## ZnSnS$_{2}$ in Pmc2$_{1}$
DFT-HSE06 results
remark: doubtful
computed band gap: 0.5 eV

## Cu2GaBS4 in I-4, +4.5% uniaxial strain along [100], other dimensions held
r²SCAN+SOC results
computed band gap: 1.9 eV

## CsRbCa$_{2}$P$_{2}$ in P4mm
DFT-PBEsol results
stiffness matrix element C13: 16.49 GPa
stiffness matrix element C33: 39.08 GPa
stiffness matrix element C44: 6.42 GPa
isotropic Poisson ratio (VRH): 0.291
polycrystalline longitudinal sound velocity: 3.642 km/s
polycrystalline transverse sound velocity: 1.978 km/s

## GeAl$_{2}$ZrO$_{6}$ in P$\bar{3}$m1
DFT-r2SCAN results
density ρ: 4.599 g/cc
average distance from each atom to its closest neighbor: 1.909 Å
lattice parameter a: 3.379 Å
c-axis lattice parameter: 11.46 Å
mean bond length between the Ge site and its 6 nearest neighbours: 2.321 Å

## CsLiGeF$_{6}$ in P312, -1.5% equibiaxial strain in (0001)
HISS results
wavenumber of the lowest-lying optical phonon at the Brillouin zone centre (negative if imaginary): 50.37 cm-1

## HgCd$_{3}$O$_{4}$ in Pmmm, at the lattice parameters of MnCd$_{3}$O$_{4}$
DFT-HSE06 results
computed band gap: 0.0 eV

## InGa$_{3}$As$_{2}$P$_{2}$ in Amm2
DFT-r2SCAN results
density ρ: 4.871 g/cc
average distance from each atom to its closest neighbor: 2.426 Å
lattice parameter a: 3.998 Å
unit-cell edge length b: 8.036 Å
c-axis lattice parameter: 11.37 Å
mean bond length between the P site and its 4 nearest neighbours: 2.429 Å

## wurtzite ZnTe in P6$_{3}$mc
DFT (LDA) results
atomic volume: 27 Å³ per atom
measured: volume = 27.59 Å³/atom (diffraction)